First-principles data

r2SCAN, against HSE06's band edges gives interstitial H in Ag2GeO3 in P212121 a formation energy of H_i⁺ at the VBM of -0.67 eV.
r2SCAN gives a (010) slab of Ag8Zn3Sc4VF28 in P-1 (remark: perhaps lowered by a distortion) a surface energy σ of 0.47 J/m^2.
r2SCAN+rVV10 predicts that SrSiF6 in R-3m has a modulus of rigidity of 37 GPa and an elastic modulus of 95 GPa.
r2SCAN gives NdCu4Si2 (neodymium copper silicide) in P42/mnm (elements: metals) an energy cost of the most favourable interchange of two atoms of different species of 0.91 eV.
When AgInW2O8 (P2/c) is measured, the volume is 12.95 Å³/atom (diffraction). r2SCAN predicts that AgInW2O8 in P2/c has a V/N of 12.6 Å³ per atom.
r2SCAN with the RPA's correction predicts that NiAs-type PtSb in P63/mmc has a mean energy of a vacancy set including the random-phase approximation correction of 0.93 eV.
r2SCAN+rVV10 gives intermetallic NaBaSn in Pnma a V/N of 36.1 Å³ per atom.
When NiNb2O6 (Pbcn) is measured, the volume is 11.16 Å³/atom (diffraction). r2SCAN+U gives NiNb2O6 in P-1 a V/N of 12.4 Å³ per atom.
HSE06 gives MgBe2Se3 (magnesium beryllium selenide) in Cmc21 a computed Eg^dir of 4.47 eV and a computed band gap with SOC of 4.23 eV.
r2SCAN predicts that Mn3CoSi (manganese cobalt silicide) in P213 has a computed electronic band gap of 0.00 eV.
Experimentally, AgIn5S8 (alloy, Fd-3m) has a band gap of 1.9 eV (20 K, optical absorption edge). HSE06 gives AgIn5S8 in Pmma a computed Eg^dir of 1.61 eV and a computed band gap with SOC of 1.52 eV.
the study of a defect (r2SCAN, against HSE06's band edges) gives the point defect F_{i} in kyanite (Al2SiO5) a ΔHf of the defect at EF = E_VBM + Eg/2 in its most favorable growth limit of 3.59 eV and an interstitial E_f at EF = Eg/2 (elemental chemical potential) of 0.44 eV.
an optimally tuned hybrid (PBE-based) predicts that realgar (arsenic monosulfide) in P21/c has a tuned percentage of short-range HF exchange of 25.0 % and a Wannier function spread (tuning orbital) of 2.28 Å².
r2SCAN gives intermetallic LiNi4Cu7 in P-1 a K0 of 164 GPa.
r2SCAN gives Y2In in P63/mmc a formation energy from the elements of -0.49 eV/atom.
r2SCAN predicts that ZrGeTe3 in Pnma has an energy cost of the most favourable interchange of two atoms of different species of 1.54 eV.
r2SCAN gives a (11-1) slab of Sr8Ta15AsO48 in P1 a surface energy σ of 1.09 J/m^2.
r2SCAN gives the (001) surface of SrAlSiN3 in P21 a surface energy σ of 1.45 J/m^2.
r2SCAN predicts that a (010) slab of Zn15SnSi8O32 in P1 has a surface energy σ of 0.72 J/m^2.
r2SCAN gives intermetallic La3Ni in Pnma a K0 of 25 GPa.
PBEsol predicts that intermetallic Ni2VAl in Fm-3m has a mass density of 6.89 g/cm3, a formation energy ΔEcp relative to the most competing phases of 57 meV per atom and an electronic DOS g(EF) of 0.90 per eV per atom.
r2SCAN predicts that a (100) slab of intermetallic La3Pt4In7 in C2/m has a workfunction of 3.31 eV.
In the lab, Li2MnO3 (C2/m) shows an ordered moment of 2.345 μB (for Mn, 6 K, neutron powder diffraction). r2SCAN gives monoclinic Li2MnO3 a maximum atomic magnetic moment μ_max of 2.48 μ_B, a Js of 0.00 T and an energy by which FM order is favored over the best competing order of -2 meV per magnetic atom.
r2SCAN gives TeSe in P1 a modulus of rigidity of 9 GPa and an elastic modulus of 23 GPa.
r2SCAN gives ordered Mg0.8Zn0.2O in C2/m a hole polaron level above the VBM of 1.63 eV and a self-trapped hole (STH) binding energy of 0.565 eV.
When ZnS (cubic, F-43m) is measured, the shear modulus is 33 GPa (polycrystal, 293 K). When ZnS (phase not stated) is measured, the Young's modulus is 75 GPa (polycrystal, CVD). r2SCAN+rVV10 gives zinc monosulfide in P63mc a modulus of rigidity of 35 GPa and an elastic modulus of 93 GPa.
r2SCAN predicts that Ag2InGaS4 in I-4 has a V/N of 23.0 Å³ per atom.
r2SCAN gives intermetallic IrZnIn in Pmmm a V/N of 19.0 Å³ per atom.
r2SCAN predicts that a (150) slab of Mn2CoAl2B2 (manganese cobalt aluminum boride) in Cmmm has a workfunction of 5.09 eV.
HSE06 with spin-orbit coupling where it matters, averaged at 300 K, over all directions predicts that AgMgGaSe3 in C2221 (carriers: holes) has an average hole effective mass (HSE06) of 1.14 mₑ.
HSE06 gives SrPdF5 in C2/c a computed electronic band gap of 2.93 eV.
When Gd2WO6 (C2/c) is measured, the formation enthalpy is -2824 kJ/mol. r2SCAN gives monoclinic Gd2WO6 a formation energy from the elements of -3.25 eV/atom.